Task: estimate the DFT-PBEsol result for epsilon-titanium hydride in I4/mmm.
Answer: volume per atom 7.0 Å3/atom
Experimentally, it has a volume of 7.25 Å³/atom (diffraction).

Task: estimate the MACE-MPA-0 (machine-learned potential) result for CuAu-type InGaP2 (biaxially strained by -1% in the (001) plane).
Answer: volume per atom 23.6 Å3/atom

Task: estimate the PET-MAD-S 1.6 (machine-learned potential) result for RuAu in P-6m2.
Answer: volume per atom 15.4 Å3/atom

Task: estimate the GFN1-xTB (tight binding) result for zinc-blende InP in F-43m.
Answer: volume per atom 26.7 Å3/atom
When it is measured, the volume is 25.03 Å³/atom (diffraction).

Q: What does DFT-r2SCAN give for hexagonal Rb3Sb in P63/mmc?
A: The volume per atom is 49.4 Å3/atom.

Task: estimate the EAM (force field) result for NiPt3Al4 in Im-3m.
Answer: volume per atom 14.5 Å3/atom

Task: estimate the DFT-PBEsol result for NiCuSn in P3m1.
Answer: volume per atom 15.3 Å3/atom

Q: What does DFT-PBE give for smithsonite (zinc carbonate) in R-3c?
A: The volume per atom is 9.8 Å3/atom.
As measured, it has a volume of 9.39 Å³/atom (diffraction).

Task: estimate the PET-MAD-S 1.6 (machine-learned potential) result for boron nitride in F-43m (biaxially strained by -2% in the (110) plane).
Answer: volume per atom 5.6 Å3/atom
Experiment gives unstrained BN (F-43m) a volume of 5.91 Å³/atom (diffraction).

Task: estimate the DFT-PBEsol result for hexagonal indium nitride.
Answer: volume per atom 15.4 Å3/atom
When InN (P63mc) is measured, the volume is 15.39 Å³/atom (diffraction).

Q: What does DFT (LDA) give for hexagonal sodium antimonide in P63/mmc?
A: The volume per atom is 27.3 Å3/atom.
As measured, it has a volume of 29.48 Å³/atom (diffraction).

Q: What does PET-OMAD-S (machine-learned potential) give for RbLaO2 in R-3m?
A: The volume per atom is 19.2 Å3/atom.
As measured, it has a volume of 19.82 Å³/atom (diffraction).

Q: What does optB88-vdW give for rocksalt zirconium nitride in Fm-3m (external pressure of 5 GPa)?
A: The volume per atom is 11.9 Å3/atom.
In the lab, ZrN (Fm-3m) at ambient pressure shows a volume of 11.99 Å³/atom (diffraction).

Q: What does DFT-PBE give for Al2AsP in P3m1?
A: The volume per atom is 22.1 Å3/atom.

Q: What does DFT-r2SCAN give for rocksalt tantalum carbide?
A: The volume per atom is 11.1 Å3/atom.
Experimentally, it has a volume of 11.04 Å³/atom (diffraction).

Q: What does DFT-r2SCAN give for rocksalt yttrium monosulfide in Fm-3m?
A: The volume per atom is 21.1 Å3/atom.
When it is measured, the volume is 20.65 Å³/atom (diffraction).

Task: estimate the r2SCAN+D3(BJ) result for CdZn2S3 in P3m1.
Answer: volume per atom 21.0 Å3/atom

Task: estimate the rSCAN result for VFeP in F-43m.
Answer: volume per atom 12.5 Å3/atom

Q: What does DFT-PBEsol give for half-Heusler ScPtSb in F-43m?
A: The volume per atom is 20.9 Å3/atom.

Task: estimate the DFT-PBE result for cobalt aluminide in R-3m.
Answer: volume per atom 11.7 Å3/atom

Q: What does DFT-PBEsol give for Nb3Mo in Fm-3m?
A: The volume per atom is 16.8 Å3/atom.

Task: estimate the DFT-r2SCAN result for 6H-silicon carbide in P63mc (+3% uniaxial strain parallel to [0001]).
Answer: volume per atom 10.6 Å3/atom
When unstrained SiC (6-layer polytype, P63mc) is measured, the volume is 10.36 Å³/atom (diffraction).

Q: What does DFT-r2SCAN give for Nb2GaC MAX phase in P63/mmc?
A: The volume per atom is 14.4 Å3/atom.

Task: estimate the MACE-MPA-0 (machine-learned potential) result for Cu in Fm-3m (at 8 GPa).
Answer: volume per atom 11.4 Å3/atom
When Cu (Fm-3m) at ambient pressure is measured, the volume is 11.81 Å³/atom (diffraction).

Task: estimate the SevenNet-l3i5 (machine-learned potential) result for Hf2AlNbN4 in I-4m2.
Answer: volume per atom 11.0 Å3/atom

Task: estimate the DFT-r2SCAN result for SnAu5 in F-43m.
Answer: volume per atom 19.7 Å3/atom
As measured, SnAu5 (R32) has a volume of 17.88 Å³/atom (diffraction).

Task: estimate the PET-OMat-S (machine-learned potential) result for TiWN2 in P-6m2.
Answer: volume per atom 10.1 Å3/atom

Task: estimate the DFT-r2SCAN result for barium fluorosilicate in R-3m.
Answer: volume per atom 13.0 Å3/atom
Experimentally, BaSiF6 (R-3m) has a volume of 13.08 Å³/atom (diffraction).

Task: estimate the PET-OMat-S (machine-learned potential) result for CoPtAgAl3 in P4mm.
Answer: volume per atom 14.3 Å3/atom

Task: estimate the DFT-r2SCAN result for hcp cadmium (biaxially strained by +0.75% in the (10-10) plane).
Answer: volume per atom 22.0 Å3/atom
As measured, unstrained Cd (P63/mmc) has a volume of 21.59 Å³/atom (diffraction).

Task: estimate the DFT-PBEsol result for PtCoO2 in R-3m.
Answer: volume per atom 10.1 Å3/atom

Q: What does PW91 give for Ti2AlN in P63/mmc?
A: The volume per atom is 13.3 Å3/atom.